Sc6Ni18Ge11 (space group Immm) | r²SCAN | computed energy band gap: 0.00 eV
GaO (space group Imm2) | HSE | computed energy band gap: 2.82 eV
ZnGa2GeN4 (space group Pmn21) | G0W0 with spin-orbit coupling | computed energy band gap: 3.41 eV; vs lab value: ZnGa2GeN4 (alloy, P63mc): band gap = 3.02 eV
Ni6SiO8 (space group Fm-3m, no. 225) | r²SCAN | computed energy band gap: 2.38 eV
LiAgB2S4 (space group I-4) | r²SCAN | computed energy band gap: 2.37 eV
Os2TaGa (space group Fm-3m) | GGA-PBEsol | computed energy band gap: 0.00 eV
In3TlS3 (space group Pnnm, no. 58) | HSE | computed energy band gap: 1.44 eV
ScAsS3 (space group P21/m, no. 11) | HSE | computed energy band gap: 0.98 eV